Within r2SCAN+rVV10, cubic BaTiO3 (Pm-3m) is found to have an atomic volume of 12.6 Å³/atom. Experiment gives BaTiO3 (Pm-3m) a volume of 13.61 Å³/atom (diffraction).
rhombohedral Ir3Te8 was studied in r²SCAN, where its atomic volume equals 25.0 Å³/atom.
Within r2SCAN+U, Cu15Mg8CoO32 (C2/m, #12) is found to have an atomic volume of 11.1 Å³/atom.
sigma-phase Ta11Rh4 was studied in r²SCAN, where its atomic volume equals 16.9 Å³/atom.
CaHoV2O6 (Pc) was studied in r2SCAN+U, where its atomic volume equals 10.9 Å³/atom.
Within r²SCAN, Sc6Co2Al (Immm) (no spin) is found to have an atomic volume of 19.6 Å³/atom.
Zn3In2Se6 (R3) was studied in r2SCAN+rVV10, where its atomic volume equals 25.3 Å³/atom.
Within r²SCAN, Li3FeAl2O6 (C2/m, #12) is found to have an atomic volume of 8.4 Å³/atom.